PET-OMat-S (machine-learned potential) run on TaNbC2 [P-6m2] finished: atomic volume = 11.7 Å3/atom
GGA-PBE run on orthorhombic Ti2CaSrO6 [Cmmm], +2% (001) biaxial strain finished: atomic volume = 12.2 Å3/atom
GFN1-xTB (tight binding) run on hexagonal AlP [P63/mmc] finished: atomic volume = 21.0 Å3/atom
GGA-PBEsol run on Ga4Al3Sb7 [R3m] finished: atomic volume = 28.8 Å3/atom
GGA-PBE run on tetragonal NbP [I41md] finished: atomic volume = 16.0 Å3/atom
GGA-PBE run on HfZr2CN2 [C2], C2 order with 50% unlike pairs finished: atomic volume = 12.3 Å3/atom
PET-OMat-S (machine-learned potential) run on LiNbMoO6 [R3] finished: atomic volume = 12.3 Å3/atom
PET-OMat-S (machine-learned potential) run on rhombohedral AlIn6P5As2 [R3m], -1.5% (0001) biaxial strain finished: atomic volume = 25.9 Å3/atom
GGA-PBE run on LaNi4B4 [P42/n] finished: atomic volume = 11.0 Å3/atom
PET-MAD-S 1.6 (machine-learned potential) run on tetragonal TiNbSr2O6 [P4/mmm] finished: atomic volume = 12.6 Å3/atom
PET-MAD-S 1.6 (machine-learned potential) run on CaAl2Si2-type Cd2BaAs2 finished: atomic volume = 27.7 Å3/atom
GGA-PBEsol run on D022 NbAl3 [I4/mmm] finished: atomic volume = 15.7 Å3/atom
DFT-LDA run on TiCl3 [P-31m] finished: atomic volume = 20.8 Å3/atom; vs observed: TiCl3 (R-3): volume 24.04 Å³/atom (diffraction)
PBE+U run on monoclinic Ta2Cr2Mg2O9 [C2/c] finished: atomic volume = 11.7 Å3/atom
PET-OMat-S+D3(BJ) (machine-learned potential) run on trigonal Zn6SSe3Te2 [P3m1] finished: atomic volume = 23.9 Å3/atom
PET-OMAD-S+D3(BJ) (machine-learned potential) run on 2H-WSSe, +2% (0001) biaxial strain finished: atomic volume = 18.2 Å3/atom